Computed values

r2SCAN meta-GGA gives hexagonal ordered PdIn0.5Ga0.5 (#194) a volume of 17.1 Å³ per atom.
r²SCAN+U+rVV10 gives monoclinic CoTl2I4 (#11) a volume of 38.6 Å³ per atom.
r²SCANh predicts that tetragonal Li3AsSe4 (#121) has a volume of 23.8 Å³ per atom.
GGA-PBE gives cubic Co7Hf4Ge6 (#229) a volume of 14.2 Å³ per atom.
In the lab, SnCu2BaSe4 (Ama2) shows a volume of 26.37 Å³/atom (298 K, diffraction). GGA-PBE predicts that orthorhombic SnCu2BaSe4 (#40) has a volume of 27.3 Å³ per atom.
r2SCAN meta-GGA gives rhombohedral OsPa2Se (#166) a volume of 24.0 Å³ per atom.
r2SCAN meta-GGA predicts that tetragonal Co2Li10O7 (#119) has a volume of 8.7 Å³ per atom.
rev-vdW-DF2 gives cubic GaCs2SbBr6 (#225) a volume of 36.9 Å³ per atom.
r2SCAN meta-GGA gives NdIrAsH (P4/nmm) a volume of 16.2 Å³ per atom.
r2SCAN meta-GGA gives CrV2AsSe2 (Cmcm) a volume of 17.8 Å³ per atom.
Measurements on FeLi2SiO4 (Pmn21) find a volume of 10.44 Å³/atom (diffraction). r²SCAN+U gives orthorhombic FeLi2SiO4 (#24) a volume of 10.9 Å³ per atom.
r2SCAN meta-GGA predicts that BaAlGe (P-6m2) has a volume of 28.5 Å³ per atom.